- ReCoSr₂O₆(010) surface (P2₁/c, #14), 5.5 Å thick layer: HSE06 (remark: not the ground state) largest spin moment on one atom 2.462 μB
- K$_{2}$GeF$_{6}$ (P-3m1, no. 164), neutral vacancy on the fluorine sublattice, calculated in a cell of 27 atoms: PBEsol (remark: doubtful: differences from other cells or methods may come from unequal k-meshes, smearings or other settings) largest spin moment on one atom 0.128 μB
- CsCaHF2 (P4/mmm), Bi substituting for Ca, 1 in 6: r2SCAN (remark: doubtful) largest spin moment on one atom 0.183 μB
- SrCaRu2Pb4O12 (P-1): HSE06 largest spin moment on one atom 1.860 μB
- YNiO3 (Pnma), (001) surface, 7.7 Å film: HSE06 largest spin moment on one atom 1.052 μB
- TaWV$_{2}$S$_{8}$ (Pmm2, no. 25), antimony replacing vanadium (site 1 of 2), 1-in-4 replacement: HSE06 largest spin moment on one atom 1.544 μB
- LaVO$_{3}$ (Pnma, no. 62): HSE03 (remark: not the ground state) largest spin moment on one atom 1.494 μB [expt.: ordered moment 1.3 μB (distorted perovskite, for V, neutron scattering)]
- CoPbO6At (P312), (11-20) surface, 7.8 Å film: PBEsol (remark: doubtful: the cell isn't fully relaxed) largest spin moment on one atom 1.163 μB
- CuAgBiF$_{8}$ (Cm, no. 8): HSE06+D3(BJ) largest spin moment on one atom 0.803 μB
- U$_{2}$O$_{2}$Te (I4/mmm, no. 139), (1 0 1) facet, film 3.7 angstroms in thickness: r2SCAN largest spin moment on one atom 2.740 μB
- Fe$_{2}$Pd$_{8}$Ag (C2/m, no. 12), (1 0 0) facet, film 19.8 angstroms in thickness: PBEsol (remark: doubtful: the result may have an error that comes from the set-up or the analysis) largest spin moment on one atom 3.404 μB
- Li$_{3}$UO$_{4}$ (I4/mmm, no. 139): PBEsol+U+SOC largest spin moment on one atom 0.755 μB, largest orbital moment on one atom, in size 1.052 μB
- Ca$_{3}$MnNiO$_{6}$ (R-3c, no. 167): PBEsol+SOC (remark: not the ground state) largest spin moment on one atom 2.602 μB, largest orbital moment on one atom, in size 0.123 μB [expt.: ordered moment 2.2 μB (for Mn, neutron powder diffraction)]
- Sr$_{2}$LaNbN$_{4}$ (Pmn2$_{1}$, no. 31), neutral vacancy on the niobium sublattice, calculated in a cell of 32 atoms: LDA (remark: doubtful: differences from other cells or methods may come from unequal k-meshes, smearings or other settings) largest spin moment on one atom 1.129 μB
- K$_{3}$NiO$_{2}$ (P4$_{2}$/mnm, no. 136), (1 0 0) facet, film 12.0 angstroms in thickness: rev-vdW-DF2+U largest spin moment on one atom 0.959 μB
- RbFeMo$_{2}$O$_{8}$ (P-3, no. 147), (10-10) facet, film 4.9 angstroms in thickness: PBEsol (remark: not the ground state) largest spin moment on one atom 2.391 μB
- YScCr$_{2}$O$_{8}$ (I-4m2, no. 119): HSE06 largest spin moment on one atom 0.862 μB
- PuRu$_{2}$Si$_{2}$ (I4/mmm, no. 139), (1 0 0) facet, film 6.1 angstroms in thickness: PBEsol (remark: doubtful: the result may have an error that comes from the set-up or the analysis) largest spin moment on one atom 5.021 μB
- Sr$_{2}$CaWN$_{4}$ (Pmn2$_{1}$, no. 31), neutral antisite calcium on the tungsten sublattice, calculated in a cell of 32 atoms: r2SCAN (remark: doubtful: two programs disagree under PBEsol) largest spin moment on one atom 0.864 μB
- Ca3ZnMnO6 (R-3c): PBEsol (remark: not the ground state) largest spin moment on one atom 2.473 μB [expt.: ordered moment 2.36 μB (for Mn, at 5 K, by neutron diffraction, on a powder)]
- KNaSmNbO5 (P4/nmm): SCAN+rVV10 largest spin moment on one atom 4.961 μB
- GdTlSe$_{2}$ (R-3m, no. 166), (11-20) facet, film 6.2 angstroms in thickness: HSE06 largest spin moment on one atom 6.888 μB
- rhombohedral perovskite LaGaO$_{3}$, tantalum replacing lanthanum, 1-in-8 replacement: r²SCAN+rVV10 (remark: doubtful: the result may have an error that comes from the set-up or the analysis) largest spin moment on one atom 0.975 μB
- GdCu2In, (110) film, about 9 Å thick, with Lu for the outermost Gd: r2SCAN largest spin moment on one atom 7.162 μB